In2Ba3Se6 (space group I4/mmm) was studied in DFT (r2SCAN), where its volume equals 32.4 Å³ per atom.
As measured, C14H16Ag2N6O8 (P-1) at ambient pressure has a volume of 9.93 Å³/atom (173 K, diffraction). C14H16Ag2N6O8 (space group P-1) (at 4 GPa) was studied in rVV10, where its volume equals 8.6 Å³ per atom.
Within DFT (r2SCAN), GaAl2Ir3Sr3Ba3 (space group Cm) ([010] axis strained uniaxially by -0.8%) is found to have a volume of 35.0 Å³ per atom.
Within rev-vdW-DF2, W4S2Se5Te (space group P3m1) is found to have a volume of 20.5 Å³ per atom.
SnC2N2Se2 (space group P-1) (at 3 GPa) was studied in r²SCAN+rVV10, where its volume equals 18.5 Å³ per atom.
CuMo7 (space group I4/mmm) was studied in PET-OMat-S (machine-learned potential), where its volume equals 15.4 Å³ per atom.
PbRuLaSi (space group P21/m) ([010] axis strained uniaxially by +1%) was studied in PET-OMat-S (machine-learned potential), where its volume equals 22.8 Å³ per atom.
Ge3SiC6 (space group R3m) was studied in r²SCAN+rVV10, where its volume equals 10.8 Å³ per atom.